DFT results

HSE06 hybrid DFT gives RbTlSn₂Cl₆ (R3) a bulk modulus of 4 GPa.
DFT (PBEsol) gives HfNi4 (I4/m) a density of states within about 0.2 eV of the Fermi level of 1.099 states/eV per atom, a shear modulus (Hill average) of 58.54 GPa, a Young's modulus (Hill average) of 160.0 GPa, an elastic constant C11 of 277.2 GPa, an elastic constant C12 of 144.1 GPa and an elastic constant C13 of 176.6 GPa.
DFT (PBEsol) gives CsAgSn2O3 (C2) a transverse speed of sound in a polycrystal of 1.307 km/s and an elastic Debye temperature of 153.7 K.
PET-OMAD-S (machine-learned potential) gives HfNbWAl₉ (Fmm2) a lowest optical phonon at the zone centre (negative if imaginary) of 66.12 cm⁻¹.
Stillinger-Weber (force field) gives cubic cadmium(II) telluride (applied [001]–[110] shear of +3%) (remark: without LO-TO splitting) a highest zone-center phonon frequency of 170 cm⁻¹. When unstrained CdTe (F-43m) is measured, the highest zone-centre phonon is 141 cm⁻¹ (Raman scattering).
DFT (PBEsol) gives Zr₂Pt₂GeSn (R3m) (in the Ti₂Pt₂GeSn lattice) a calculated band gap of 1.19 eV.
HSE06 hybrid DFT predicts that SrCo2In2 (I4/mmm) (remark: doubtful: the cell is unstable against strain in DFT) has an elastic constant C44 of 13.84 GPa, a Poisson's ratio (Hill average) of 0.314, a longitudinal speed of sound in a polycrystal of 3.893 km/s, a transverse speed of sound in a polycrystal of 2.026 km/s and an elastic Debye temperature of 243.5 K.
PET-OMAD-S (machine-learned potential) predicts that Ga3N2P (I-4m2) has a formation energy of -0.36 eV per atom.
evGW@r²SCAN gives KSnFI₂ (P2₁/m) a calculated band gap of 4.51 eV.
HSE06 hybrid DFT predicts that Sr2Sb2O2S3 (C2/m) has a volume of 22.0 Å³ per atom.
DFT (PBEsol) gives LaZnAuAg (R3m) a density of states within about 0.2 eV of the Fermi level of 0.690 states/eV per atom, a mean Fermi velocity of 4.615 10⁵ m/s, a shear modulus (Hill average) of 19.18 GPa, a Young's modulus (Hill average) of 53.18 GPa, an elastic constant C11 of 129.2 GPa and an elastic constant C12 of 73.97 GPa.
HSE06 hybrid DFT gives CuTaO₃ (R-3c) a lowest optical phonon at the zone centre (negative if imaginary) of 48.28 cm⁻¹.
PET-OMat-S (machine-learned potential) predicts that Ge₄C (C2/m) has a formation energy of 0.37 eV per atom.
rVV10 predicts that InSbS₄ (P2/m) (-1.5% axial strain along [010] at fixed cross-section) (remark: doubtful: it relaxed to a cell whose proportions differ from the given one's by over 8%) has an energy relative to the unstrained cell of 1.897 meV/atom and a uniaxial stress, positive in tension of -1.761 GPa.
HISS gives W3Fe (R-3m) a calculated band gap of 0.00 eV.
DFT (PBEsol) gives Mg₂C₃ (dimagnesium tricarbide) (Pnnm) (applied [001]–[010] shear of +6.75%) a static dielectric constant of 10.8.
r2SCAN meta-GGA predicts that Nb2TaC3 (Immm) has a density of states within about 0.2 eV of the Fermi level of 0.321 states/eV per atom, a Drude plasma energy (mean over directions) of 7.296 eV and a resistivity times mean free path, ρλ (mean over directions) of 7.950 10⁻¹⁶ Ω m².
MEAM (force field) gives VNi₅ (C2/m) a lowest optical phonon at the zone centre (negative if imaginary) of 160.7 cm⁻¹.
HSE06 hybrid DFT gives monoclinic hafnium(IV) oxide (uniaxial strain ε = +1% along [001]) a calculated band gap of 5.68 eV. As measured, unstrained HfO2 (monoclinic, P21/c) has a band gap of 5.7 eV.
SevenNet-0 (machine-learned potential) predicts that DyMn₂O₆ (P-31m) (remark: not the ground state) has an elastic constant C44 of 61.99 GPa, a Poisson's ratio (Hill average) of 0.314, a longitudinal speed of sound in a polycrystal of 6.113 km/s, a transverse speed of sound in a polycrystal of 3.183 km/s and an elastic Debye temperature of 466.8 K.
vdW-DF2 gives Ca2Zn3O5 (R-3m) a mean electron effective mass of 0.31 electron masses.
r²SCAN+D3(BJ) gives RbCsZn₂AsP (C2/m) (remark: doubtful: it includes the strain energy of another functional's geometry) a formation energy of -0.55 eV per atom.
HSE06 hybrid DFT gives Nb₂Ru₃Co (R-3m) a formation energy of 0.05 eV per atom.
CHGNet 0.3.0 (machine-learned potential) gives CoAsS (cobalt arsenide sulfide) (Pmn2₁) (applied [010]–[001] shear of +3.6%) (remark: without LO-TO splitting) a highest zone-center phonon frequency of 247 cm⁻¹.
WC gives HfRuIrTl (F-43m) a volume of 16.9 Å³ per atom.
optB86b-vdW gives Pb₄Ir₂Pt₂C₃N (Fmmm) (remark: doubtful: it includes the strain energy of another functional's geometry) a formation energy of 0.65 eV per atom.
r2SCAN meta-GGA gives Ti₄ZnCoN₂ (Amm2) (-1.2% equibiaxial strain in (010)) a volume of 11.7 Å³ per atom.
PET-OMAD-S (machine-learned potential) gives tetragonal SrCuO₂ (applied [110]–[001] shear of +2.25%) a lowest optical phonon at the zone centre (negative if imaginary) of 144.2 cm⁻¹.
r2SCAN meta-GGA predicts that defect chalcopyrite CdGa2S4 (I-4) has a calculated smallest direct gap of 2.737 eV. In the lab, CdGa2S4 (I-4) shows a smallest direct gap of 3.25 eV (thiogallate, 300 K, forbidden transition, optical).
DFT (PBEsol) gives Pb₃ZnTe₄ (C2/m) a shear modulus (Hill average) of 16.00 GPa, a Young's modulus (Hill average) of 43.13 GPa, a Poisson's ratio (Hill average) of 0.348, a longitudinal speed of sound in a polycrystal of 2.896 km/s, a transverse speed of sound in a polycrystal of 1.400 km/s and an elastic Debye temperature of 150.0 K.
HSE06 hybrid DFT gives Fr₂CdH₄ (I4/mmm) (applied [001]–[110] shear of +5.4%) (remark: doubtful: two programs disagree under PBEsol) a lowest optical phonon at the zone centre (negative if imaginary) of -187.1 cm⁻¹.
DFT-LDA predicts that TiVGe₄ (F222) has a volume of 14.5 Å³ per atom.